Task: estimate the LDA result for NbN (P63mc).
Answer: enthalpy of formation -1.13 eV per atom
In experiments on NbN (phase not stated), the formation enthalpy is -236.4 kJ/mol (298.15 K).

Task: estimate the r²SCAN result for a sheet of AuHO2 (+1.5% uniaxial strain along a shortest lattice vector) (remark: doubtful).
Answer: electron affinity (EA) 5.16 eV

Q: What does PBEsol give for SnSi6C7 (R3m) (+3% biaxial strain in the (0001) plane, other dimensions held)?
A: The directionally averaged hole effective mass (harmonic mean) is 0.627 m0, the strain energy per atom is 31.30 meV/atom and the ⟨σ∥⟩ (tension positive) is 14.18 GPa.

Task: estimate the r²SCAN result for IrSn2 (Fm-3m).
Answer: density of electronic states g(E) within roughly 0.2 eV on either side of the Fermi level 0.408 states/eV per atom, mean Fermi velocity ⟨vF⟩ 8.069 10⁵ m/s, modulus of rigidity (Hill average) 36.76 GPa, aggregate Young's modulus Y (VRH) 100.7 GPa, c11 183.8 GPa and c12 101.8 GPa

Task: estimate the PBEsol result for ZrTiO4 (Pmn21) (+2% biaxial strain in the (001) plane).
Answer: calculated min. direct gap 3.319 eV
When unstrained ZrTiO4 (alloy, Pbcn) is measured, the band gap is 3.65 eV (diffuse reflectance at room temperature).

Q: What does PBE give for MgCdZn2Se4 (Pm) (+0.8% biaxial strain in the (001) plane)?
A: The lattice parameter along the a axis is 6.933 Å, the lattice constant b is 4.210 Å, the c-axis length is 7.169 Å, the crystallographic density Dx is 4.630 g/cc, the average nearest-neighbor distance is 2.529 Å and the shortest Zn nearest-neighbour distance is 2.489 Å.

Q: What does r²SCAN give for InScN2 (P3m1) (P3m1 order with 50% unlike pairs)?
A: The volume is 14.9 Å³ per atom.

Q: What does r²SCAN give for In2AlAsSb2 (P3m1) (+3% biaxial strain in the (0001) plane)?
A: The volume is 32.4 Å³ per atom.

Q: What does PBEsol give for cubic BaTiO3 (-1.6% biaxial strain in the (001) plane)?
A: The lowest Γ-point phonon frequency excluding acoustic modes (imaginary reported as negative) is -216.4 1/cm.

Q: What does LDA give for zincblende SiGe (+1.2% biaxial strain in the (110) plane)?
A: The lowest Γ-point phonon frequency excluding acoustic modes (imaginary reported as negative) is 405.3 1/cm.

Task: estimate the r²SCAN result for Y3TiO6 (P-62m) (+2% biaxial strain in the (0001) plane).
Answer: net magnetization 0.08 μB/atom

Task: estimate the PBE result for Hf2Ta3WC6 (Cm).
Answer: enthalpy of formation -0.64 eV per atom

Q: What does AM05 give for HfO2 (I41/amd) (on the lattice of TiO2)?
A: The calculated VBM–CBM gap is 4.48 eV.
Experimentally, unstrained HfO2 (phase not stated) has a band gap of 5.6 eV.

Q: What does PET-OMat-S (machine-learned potential) give for Sc7InN8 (R-3m)?
A: The volume is 11.7 Å³ per atom.

Q: What does MACE-MPA-0 (machine-learned potential) give for Co3PdGeSi3 (R3) (-2.4% uniaxial strain along [0001])?
A: The volume is 11.8 Å³ per atom.

Task: estimate the LDA result for cubic MgTi2O4.
Answer: net magnetization 0.00 μB/atom

Q: What does PBEsol give for GaN (+2% biaxial strain in the (0001) plane)?
A: The directionally averaged hole effective mass (harmonic mean) is 0.362 m0, the strain energy per atom is 11.46 meV/atom and the ⟨σ∥⟩ (tension positive) is 7.962 GPa.
As measured, unstrained GaN (hexagonal, P63mc) has a hole mass of 0.6 m_e (298 K).

Q: What does PBEsol give for Pb2TiSnO6 (P4/mmm) (at 15 GPa)?
A: The volume is 11.9 Å³ per atom.

Q: What does PET-MAD-S 1.6 (machine-learned potential) give for La2ScAlO6 (P4/mmm) (at 7.5 GPa) (remark: without LO-TO splitting)?
A: The highest Γ-point phonon frequency is 783 1/cm.

Q: What does PBEsol give for NiAl2 (P-3m1) (+1% biaxial strain in the (0001) plane)?
A: The density of electronic states g(E) within roughly 0.2 eV on either side of the Fermi level is 0.427 states/eV per atom, the strain energy per atom is 2.081 meV/atom and the ⟨σ∥⟩ (tension positive) is 2.387 GPa.

Task: estimate the revPBE result for Ge3Si3C2 (R3m).
Answer: volume 16.9 Å³ per atom

Q: What does LDA give for cubic PbHfO3 (Pm-3m) (at 4 GPa, started as Pmmm)?
A: The ΔH relative to Pm-3m is 0.00 meV/atom.

Q: What does PBEsol give for Mg3ZnO4 (C2/m)?
A: The εs is 12.7.

Q: What does PBEsol give for Fe3Sn (Pm-3m) (on the lattice of Fe3Ga)?
A: The average nearest-neighbor distance is 2.558 Å and the avg. NN distance at the Sn site (12 neighbors) is 2.558 Å.

Q: What does MACE-MPA-0 (machine-learned potential) give for PdCo4Si10 (I4/mmm)?
A: The enthalpy of formation is -0.43 eV per atom.

Q: What does CHGNet 0.3.0 (machine-learned potential) give for calcite-type ScBO3 (-1% biaxial strain in the (11-20) plane)?
A: The volume is 10.2 Å³ per atom.
As measured, unstrained ScBO3 (R-3c) has a volume of 9.93 Å³/atom (diffraction).

Task: estimate the GLLB-SC result for Nb2O5 (P2/m) (-1% uniaxial strain along [010]).
Answer: calculated VBM–CBM gap 3.93 eV
In the lab, unstrained Nb2O5 (monoclinic, P2/m) shows a band gap of 3.1 eV (powder, diffuse reflectance spectroscopy).

Q: What does MACE-MPA-0 (machine-learned potential) give for Mn2Fe5 (R-3m)?
A: The c44 is 49.86 GPa, the νH is 0.183, the polycrystalline longitudinal sound velocity is 4.336 km/s, the S-wave velocity of the polycrystalline material is 2.701 km/s and the Debye temperature (elastic) is 400.0 K.

Task: estimate the PET-OMat-S (machine-learned potential) result for BiSbO4 (I41/a) (at 5 GPa).
Answer: volume 13.5 Å³ per atom
Experimentally, BiSbO4 (C2/c) at ambient pressure has a volume of 12.86 Å³/atom (293 K, diffraction).

Task: estimate the PBEsol result for orthorhombic CaCl2 (Pnnm).
Answer: c-axis length 4.130 Å and average nearest-neighbor distance 2.717 Å
Measurements on it find a = 6.261, b = 6.429, c = 4.167 Å (298 K, X-ray powder diffraction, on the paper's own axes).

Task: estimate the PET-MAD-S 1.6 (machine-learned potential) result for WVC2 (Pmm2) (-1.5% biaxial strain in the (100) plane).
Answer: volume 9.6 Å³ per atom

Q: What does LDA give for KCl (on the lattice of RbCl) (remark: without LO-TO splitting)?
A: The highest Γ-point phonon frequency is 110 1/cm.
Experimentally, unstrained KCl (NaCl structure, Fm-3m) has a zone-centre TO phonon of 141 cm⁻¹ (300 K, inelastic neutron scattering).